First-principles data

breithauptite (NiSb) by DFT-PBE => volume 17.7 Å³ per atom [measured: volume 17.28 Å³/atom (diffraction)]
CSi₂ (C2/m, No. 12), (100)-plane biaxial strain: -2.4%, cell clamped out of plane by DFT-PBE => density of states at the Fermi level 0.216 states/eV per atom, mean in-plane stress, positive in tension -8.196 GPa
ordered In₀.₅Ga₀.₅Bi (P4̄m2, No. 115) by DFT-PBE => volume 37.3 Å³ per atom
Ge2SiC (R3m), at 6 GPa by GFN1-xTB (tight binding) => volume 16.4 Å³ per atom
Sn₂SiS₄ (P2₁/c, No. 14), uniaxial [010] strain of +4.5% by HSE06@PBE => theoretical band gap 2.58 eV [measured: unstrained Sn2SiS4 (monoclinic, P21/c): band gap 2.0 eV]
Ni₂Co₃AgAl₆ (P3̄m1, No. 164) by DFT-PBE => density of states within about 0.4 eV of the Fermi level 0.619 states/eV per atom
Li4NiPdAs4 (C2/m), -1% biaxial strain in the (001) plane by PET-OMAD-S (machine-learned potential) => energy relative to the unstrained cell 0.719 meV/atom, mean in-plane stress, positive in tension -0.704 GPa
InGa₃AlP₅ (Cm, No. 8), cell parameters taken from InGa₃AlAs₅ by DFT-PBE => hole mass (harmonic mean over directions) 0.133 m_e
TaNb₂VO₁₀ (Pm, No. 6) by PET-MAD-S 1.6 (machine-learned potential) => lowest optical phonon at the zone centre (negative if imaginary) -175.6 cm⁻¹
η-AuSn₄ (Ccce, No. 68) by PET-OMat-S (machine-learned potential) => formation energy -0.09 eV per atom [measured: AuSn4 (phase not stated): formation enthalpy -9.25 kcal/mol (298.15 K)]
MoReSn₂S₈ (P3m1, No. 156), -3% equibiaxial strain in (0001) by PBE+D3(BJ) => lattice constant a 3.291 Å, lattice constant c 23.81 Å, density 5.770 g/cm³, mean distance to the nearest neighbour 2.468 Å, shortest distance from Mo to its first shell of neighbours 2.431 Å, longest distance from Mo to its first shell of neighbours 2.436 Å
ZrNb₅ (P2/m, No. 10), uniaxial [010] strain of -0.75% by MACE-MPA-0 (machine-learned potential) => volume 19.0 Å³ per atom
LaHfNO₂ (Pmma, No. 51), under an applied pressure of 6 GPa by DFT-r2SCAN => longest distance from O to its first shell of neighbours 2.121 Å, change in volume -2.966 %
phoenicochroite (CrPb₂O₅) by DFT-HSE06 => theoretical band gap 2.65 eV [measured: CrPb2O5 (C2/m): band gap 2.2 eV (film, spectral photoconductivity)]
cubic SrTiO₃, -1% equibiaxial strain in (001) by rigid-ion Morse (force field) => energy relative to the unstrained cell 1.999 meV/atom, mean in-plane stress, positive in tension -2.695 GPa
V₃MoRu₂B (Fd3̄m, No. 227) by DFT-PBE => net magnetic moment 0.00 μB per atom